First-principles data

| Crystal | Symmetry | Case | Functional | Remark | Result | experimental value |
|---|---|---|---|---|---|---|
| GeO8Si2Sn | C2, no. 5 | - | DFT (PBE) | - | minimum distance from Si to its nearest neighbors 1.636 Å; distance from silicon to the furthest atom in its first coordination sphere 1.642 Å | - |
| GaInO3 | C2/m, no. 12 | - | DFT (PBEsol) | - | volume per atom 11.6 Å³/atom | GaInO3 (P63/mmc): volume = 11.42 Å³/atom (diffraction) |
| Al2CTe | R3m, no. 160 | [1-100] axis strained uniaxially by -1% | DFT (PBEsol) | - | unit-cell parameter c 20.05 Å; ρ_calc 4.266 g/cm^3; mean NN distance 2.138 Å; minimum distance from Al to its nearest neighbors 1.934 Å; distance from aluminum to the furthest atom in its first coordination sphere 2.105 Å; mean transverse strain ε_trans 0.212 % | - |
| NbS4W | - | two-dimensional structure | DFT (PBEsol) | - | work function φ 5.93 eV | - |
| Se4VZr | - | two-dimensional structure | DFT (PBE) | - | net magnetization 0.19 μB/atom | - |
| In3AlGa2N6 | P31m | - | DFT (PBEsol) | - | lowest zone-center optical phonon frequency (negative if imaginary) 112.0 cm^-1 | - |
| AlGaInP3 | Cm, no. 8 | [010] axis strained uniaxially by -0.5% | GFN1-xTB (tight binding) | - | energy relative to the unstrained structure 0.174 meV atom⁻¹; σ (uniaxial, tension positive) -0.461 GPa | - |
| FeCoNi | P2/m | - | revTPSS | - | net magnetization 1.69 μB/atom | Fe0.333Co0.333Ni0.333 (alloy, Fm-3m): saturation moment per atom = 1.702 μB (5 K, SQUID magnetometry) |
| HfTi4N5 | Immm | - | PBE+SOC | - | D(E) averaged from about 0.2 eV below to about 0.2 eV above EF 0.418 states/eV per atom | - |
| Hf2O8TiZr | Pmm2, no. 25 | at p = 3 GPa | DFT (r2SCAN) | - | calculated lowest direct band-gap energy E_dir 3.273 eV | - |
| body-centered cubic As | - | - | DFT (LDA) | - | D(E) averaged from about 0.2 eV below to about 0.2 eV above EF 0.542 states/eV per atom; mean Fermi velocity ⟨vF⟩ 14.42 10⁵ m/s; G_Hill 33.05 GPa; Hill Young's modulus EH 89.13 GPa; elastic tensor component C11 136.0 GPa; elastic tensor component C12 78.95 GPa | As (R-3m): Young's modulus = 39 GPa |
| Sc4SeTe5 | Cm, no. 8 | at p = 4 GPa | rev-vdW-DF2 | - | calculated bandgap energy 0.00 eV | - |
| Co2Fe2NiPt | P4mm, no. 99 | - | DFT (PBEsol) | doubtful: it includes the strain energy of another functional's geometry | formation energy -0.02 eV per atom | - |
| MnPTe3 | C2/m | -3% biaxial strain in the (001) plane, other dimensions held | vdW-DF | - | net magnetization 0.00 μB/atom | - |
| AgAl2Mn | P4/mmm, no. 123 | keeping the MnNiAl2 lattice | DFT (PBE) | - | net magnetization 0.30 μB/atom | - |
| GeIn2O7Si | Cm, no. 8 | shear strain of +4.5% between the [001] and [010] directions | HSE06@PBE | - | calculated bandgap energy 4.25 eV | - |